{"formula": "Ba₃Pb₂(BO₃)₃Br", "sg": "C222₁", "xc": "r2SCAN", "formation energy [eV per atom]": -2.57}
{"formula": "NiPdSi2", "sg": "Pmc21", "case": "(110) surface", "xc": "the study of adsorption in HSE06 (starting from r²SCAN's structures)", "adsorption energy of OH by HSE06 [eV]": -1.37}
{"formula": "Ba₂ZnSb₂", "sg": "Ibam", "xc": "r2SCAN", "net magnetic moment [μB per atom]": 0.00}
{"formula": "SrFeTeO₆", "sg": "C2", "case": "neutral tellurium vacancy, Te-rich", "xc": "r²SCAN+U", "formation energy [eV]": 8.05}
{"formula": "MoAl", "sg": "P4/nmm", "xc": "r2SCAN", "net magnetic moment [μB per atom]": 0.00}
{"formula": "Sr₃Ga₂O₆ (1 0 2̄)", "sg": "P2₁/c", "xc": "r2SCAN", "surface energy [J/m²]": 0.86}
{"formula": "CaSbF₅", "sg": "Cc", "xc": "an estimate of Ce³⁺'s light (PBEsol ΔSCF and a learned potential's force constants, scaled to measurement)", "estimated energy of Ce³⁺'s 5d-4f emission [eV]": 3.90}
{"formula": "GaAl₄As₅ (1 0 0)", "sg": "Imm2", "xc": "r2SCAN", "surface energy [J/m²]": 0.83}
{"formula": "monoclinic aluminum niobate", "sg": "C2/m", "case": "neutral oxygen vacancy", "xc": "r2SCAN", "change of the net moment by a vacancy [μB]": 0.00}
{"formula": "Cs₂SiS₃", "sg": "C2/m", "xc": "HSE06", "calculated least direct gap [eV]": 4.08}
{"formula": "Zr₁₅SnO₃₂", "sg": "P1", "xc": "r2SCAN", "net magnetic moment [μB per atom]": 0.00}
{"formula": "Ni(ClO4)2", "sg": "R-3", "xc": "r²SCAN+U", "remark": "the magnetic order is undecided", "largest atomic moment [μB]": 1.74, "magnetisation [T]": 0.16, "lead of parallel spins over the best other order [meV per magnetic atom]": 0.0}
{"formula": "alpha-Ga₄GeO₈ (2 0 1̄)", "xc": "the study of adsorption in HSE06+D4 (starting from r²SCAN's structures)", "adsorption energy of OH by HSE06+D4 [eV]": 1.60}
{"formula": "NaLi₁₅Ta₁₆O₄₈ (0 1 1)", "sg": "P1̄", "xc": "r2SCAN", "surface energy [J/m²]": 0.79}
{"formula": "KAgBi₂O₄", "sg": "C2/m", "xc": "r²SCAN+rVV10", "formation energy [eV per atom]": -1.19}
{"formula": "Nb₄AlC₂ (0 0 1)", "sg": "Cmcm", "xc": "PBEsol", "surface energy [J/m²]": 2.47}